Compound & Space group & Case & Method & Remark & Result & measured \\
\hline
Ag2 Li1 Nb1 Se4 & P-42m, No. 111 & neutral Se-on-Nb antisite (SeNb), 32-atom cell & SCAN+rVV10 & - & calculated largest eigenvalue gap in the neighborhood of the Fermi level 1.439 eV; calculated HOMO-LUMO gap 0.000 eV & - \\
Cd3 Hg2 Sb1 Se5 Zn1 & P1, No. 1 & middle pair & PBE0 & - & calculated largest eigenvalue gap in the neighborhood of the Fermi level 1.471 eV; calculated HOMO-LUMO gap 1.471 eV & - \\
Cs1 F1 H2 Na2 & Immm, No. 71 & - & BEEF-vdW & - & calculated largest eigenvalue gap in the neighborhood of the Fermi level 3.084 eV; calculated HOMO-LUMO gap 3.084 eV & - \\
Cs1 Ga1 S3 & P2_1/c, No. 14 & - & DD-PBE0 & - & calculated largest eigenvalue gap in the neighborhood of the Fermi level 4.597 eV; calculated HOMO-LUMO gap 4.597 eV & band gap 2.78 eV (powder, optical absorption edge) \\
TiSn3S2Se6 & P3m1 & Zr substituting for Ti, 1 in 4 & HSE06+D3(BJ) & - & calculated largest eigenvalue gap in the neighborhood of the Fermi level 0.761 eV; calculated HOMO-LUMO gap 0.761 eV & - \\
Cd1 In2 O4 & I4_1/amd, No. 141 & substitutional Ge on the Cd site (GeCd), 1 in 4 & DD-r2SCANH & doubtful & calculated largest eigenvalue gap in the neighborhood of the Fermi level 1.709 eV & - \\
La2SnO5 & Pbam & Ga substituting for Sn, 1 in 4 & DFT (r2SCAN) & - & calculated largest eigenvalue gap in the neighborhood of the Fermi level 2.659 eV; calculated HOMO-LUMO gap 0.000 eV & - \\
BaRh2F12 & P-1 & - & r2SCAN+D3(BJ) & - & calculated largest eigenvalue gap in the neighborhood of the Fermi level 2.139 eV; calculated HOMO-LUMO gap 0.284 eV & - \\
Fe1 Sb1 Se1 & P2_1/c, No. 14 & - & DD-r2SCANH & - & calculated largest eigenvalue gap in the neighborhood of the Fermi level 0.908 eV; calculated HOMO-LUMO gap 0.908 eV & - \\
O1-NiO2 & P-3m1 & Co substituting for Ni, 1 in 18 & HSE06+D3(BJ) & - & calculated largest eigenvalue gap in the neighborhood of the Fermi level 2.244 eV; calculated HOMO-LUMO gap 2.244 eV; total magnetization of the cell 1 μ_B; maximum atom-resolved spin moment 1.075 μ_B & - \\
Mg16 P1 Se15 & Imm2, No. 44 & - & SCAN+rVV10 & - & calculated largest eigenvalue gap in the neighborhood of the Fermi level 1.950 eV; calculated HOMO-LUMO gap 0.965 eV & - \\
LiTl2FeF6 & Fm-3m & neutral He interstitial, 30-atom cell & r2SCAN+rVV10 & - & calculated largest eigenvalue gap in the neighborhood of the Fermi level 2.284 eV; calculated HOMO-LUMO gap 2.284 eV & - \\
Al4 O7 Sr1 & C2/c, No. 15 & substitutional Ag on the Sr site (AgSr), 1 in 4 & TM & - & calculated largest eigenvalue gap in the neighborhood of the Fermi level 3.219 eV; calculated HOMO-LUMO gap 0.315 eV & Al4 O7 Sr1 (C2/c): optical gap 5.11 eV (powder, doped with 15% Dy3+, combustion synthesis, UV absorption) \\
Cd2 Hg3 S8 Zn3 & P-4, No. 81 & - & RS-DDH & - & calculated largest eigenvalue gap in the neighborhood of the Fermi level 1.740 eV; calculated HOMO-LUMO gap 1.740 eV & - \\
Zn4S3Te & P-4m2 & neutral O interstitial, 32-atom cell & HISS+SOC & - & calculated largest eigenvalue gap in the neighborhood of the Fermi level 2.443 eV; calculated HOMO-LUMO gap 2.443 eV & - \\
Ba6 O17 P1 Ti6 & P1, No. 1 & - & hybrid DFT (HSE06) & - & calculated largest eigenvalue gap in the neighborhood of the Fermi level 0.820 eV; calculated HOMO-LUMO gap 0.000 eV & - \\
C2 N4 Si1 & Pn-3m, No. 224 & substitutional Ru on the Si site (RuSi), 1 in 8 & r2SCAN+D3(BJ)-ATM & - & calculated largest eigenvalue gap in the neighborhood of the Fermi level 2.743 eV; calculated HOMO-LUMO gap 1.145 eV & - \\
Pt3 S4 Se4 Sn1 & P-3m1, No. 164 & - & DFT (LDA) & - & calculated largest eigenvalue gap in the neighborhood of the Fermi level 0.390 eV; calculated HOMO-LUMO gap 0.390 eV & - \\
γ-Sr2GeSe4 & - & substitutional As on the Se site (AsSe) (3-fold site), 1 in 16 & hybrid DFT (HSE06) & - & calculated largest eigenvalue gap in the neighborhood of the Fermi level 1.199 eV; calculated HOMO-LUMO gap 1.199 eV; total magnetization of the cell 1 μ_B; maximum atom-resolved spin moment 0.401 μ_B & undoped Sr2GeSe4 (Ama2): band gap 2.0 eV (optical) \\
stannite Cu2ZnGeS4 & - & substitutional Ag on the Cu site (AgCu), 1 in 8 & hybrid DFT (HSE06) & - & calculated largest eigenvalue gap in the neighborhood of the Fermi level 1.668 eV; calculated HOMO-LUMO gap 1.668 eV & undoped Cu2ZnGeS4 (stannite, I-42m): band gap 2.25 eV (300 K, direct) \\
Al1 In1 P1 Sb1 & Pmc2_1, No. 26 & neutral Al vacancy defect (VAl), 32-atom cell & DFT (r2SCAN) & - & calculated largest eigenvalue gap in the neighborhood of the Fermi level 0.675 eV; calculated HOMO-LUMO gap 0.000 eV & - \\
As1 Be1 Na1 & P6_3/mmc, No. 194 & substitutional Pb on the Na site (PbNa), 1 in 8 & mBJ & - & calculated largest eigenvalue gap in the neighborhood of the Fermi level 1.479 eV; calculated HOMO-LUMO gap 0.000 eV & - \\
Se4 Sn1 Tl2 Zn1 & I-42m, No. 121 & - & DFT (PBEsol) & - & calculated largest eigenvalue gap in the neighborhood of the Fermi level 0.266 eV; calculated HOMO-LUMO gap 0.266 eV & - \\
As2 Cd1 & I4_122, No. 98 & substitutional Na on the Cd site (NaCd), 1 in 8 & MVS & - & calculated largest eigenvalue gap in the neighborhood of the Fermi level 1.381 eV; calculated HOMO-LUMO gap 0.000 eV & undoped As2 Cd1 (I4122): band gap 1.0 eV (approximate value, crystalline) \\
Ge2 N8 Si1 Sn3 & Cm, No. 8 & neutral N vacancy defect (VN) (site 6 of 6), 28-atom cell & hybrid DFT (HSE06) & - & calculated largest eigenvalue gap in the neighborhood of the Fermi level 0.773 eV; calculated HOMO-LUMO gap 0.000 eV & - \\
Al4 C1 O4 & Cmc2_1, No. 36 & substitutional Mn on the Al site (MnAl) (site 3 of 3), 1 in 24 & hybrid DFT (HSE06) & - & calculated largest eigenvalue gap in the neighborhood of the Fermi level 2.401 eV; calculated HOMO-LUMO gap 2.401 eV; total magnetization of the cell 4 μ_B; maximum atom-resolved spin moment 3.637 μ_B & - \\
beta-TeO3 & - & substitutional W on the Te site (WTe), 1 in 8 & GW (G0W0 from r2SCAN) & - & calculated largest eigenvalue gap in the neighborhood of the Fermi level 3.739 eV; calculated HOMO-LUMO gap 3.739 eV & undoped TeO3 (R-3c): band gap 3.1 eV (reanalysis of a published diffuse reflectance spectrum) \\
Ga2 S1 Te1 & - & 2D sheet & DFT (r2SCAN) & - & calculated largest eigenvalue gap in the neighborhood of the Fermi level 1.678 eV; calculated HOMO-LUMO gap 1.678 eV & - \\
Cd3 O12 Sn3 W1 & R3, No. 146 & neutral Sn vacancy defect (VSn), 38-atom cell & DSH & doubtful & calculated largest eigenvalue gap in the neighborhood of the Fermi level 3.046 eV & - \\
Al3 As5 In3 P1 & Pm, No. 6 & substitutional Si on the As site (SiAs) (site 3 of 5), 1 in 10 & DFT (PBEsol) & doubtful & calculated largest eigenvalue gap in the neighborhood of the Fermi level 0.397 eV & - \\
O4 V1 Y1 & C2/c, No. 15 & substitutional Nb on the Y site (Nb_Y), 1 in 4 & DFT (r2SCAN) & - & calculated largest eigenvalue gap in the neighborhood of the Fermi level 2.031 eV; calculated HOMO-LUMO gap 0.261 eV & undoped O4 V1 Y1 (I41/amd): band gap 3.8 eV \\
Bi2 Ca1 O6 & P-31m, No. 162 & substitutional Ba on the Ca site (BaCa), 1 in 6 & DFT (r2SCAN) & - & calculated largest eigenvalue gap in the neighborhood of the Fermi level 1.603 eV; calculated HOMO-LUMO gap 1.603 eV & - \\